Simulation summary

We ran LDA on CePdBi (P63/mmc) and found that its energy of formation is -0.66 eV/atom.
When La4RuCu (Cmmm) is calculated with HSE, the density of states within about 0.2 eV of the Fermi level is 1.117 states/eV per atom.
We ran PET-OMat-S (machine-learned potential) on vanadium niobium germanide (V4NbGe4) (I4/m) and found that its energy of formation is 0.03 eV/atom.
We ran r²SCAN on intermetallic EuLaZn3In (P3m1) and found that its elastic constant C13 is 31.20 GPa, its elastic constant C33 is 48.74 GPa, its elastic constant C44 is 22.85 GPa, its largest spin moment on one atom is 6.927 μB, its Poisson's ratio (Hill average) is 0.262 and its longitudinal speed of sound in a polycrystal is 3.409 km/s.
When nickel zinc carbide (Ni3ZnC) (Pm-3m) is calculated with GGA-PBEsol, the density of states within about 0.4 eV of the Fermi level is 0.700 states/eV per atom and the highest zone-centre vibration of the computed cell is 751.8 cm⁻¹.
When YGeNO2 (Imma) is calculated with BEEF-vdW (remark: without LO-TO splitting), the top optical phonon is 718 cm-1.
When β-Si3N4 (P63/m) (+0.5% biaxial strain in the (0001) plane) is calculated with PET-OMat-S (machine-learned potential), the mean lattice thermal conductivity at 300 K is 154.0 W/(m K), the lattice thermal conductivity across the c axis at 300 K is 109.2 W/(m K), the lattice thermal conductivity along the c axis at 300 K is 243.6 W/(m K) and the mean lattice thermal conductivity at 300 K with a single isotope of each element is 160.9 W/(m K). In the lab, unstrained Si3N4 (P63/m) shows a thermal conductivity of 69 W/(m K) (in the basal plane, 300 K) and a thermal conductivity of 180 W/(m K) (along c, 300 K). In the lab, unstrained Si3N4 (β, P63/m) shows a thermal conductivity of 0.3 W/(cm K), or 30 W/(m K) (ceramic, 298 K, hot-pressed).
We ran SCAN+rVV10 on 3R-WS2 (R3m) and found that its calculated smallest direct gap is 1.924 eV. Experimentally, it has a smallest direct gap of 2.06 eV (3R, 77 K, A exciton transition energy, exciton binding not added).
When NbTa2Mo3 (Amm2) (on the lattice of NbW2Mo3) is calculated with GGA-PBEsol, the density of states within about 0.2 eV of the Fermi level is 0.592 states/eV per atom, the Drude plasma energy (mean over directions) is 7.757 eV and the resistivity times mean free path, ρλ (mean over directions) is 6.819 10⁻¹⁶ Ω m².
We ran PET-OMat-S (machine-learned potential) on calcium palladium indium nitride (Ca2PdInN) (P4/mmm) and found that its lowest optical phonon at the zone centre (negative if imaginary) is -59.83 cm⁻¹.
We ran rev-vdW-DF2 on indium gold arsenide (In4AuAs5) (Imm2) and found that its density of states within about 0.4 eV of the Fermi level is 0.416 states/eV per atom.
When Y2CF2 (P-3m1) is calculated with MS2, the calculated band gap is 1.31 eV.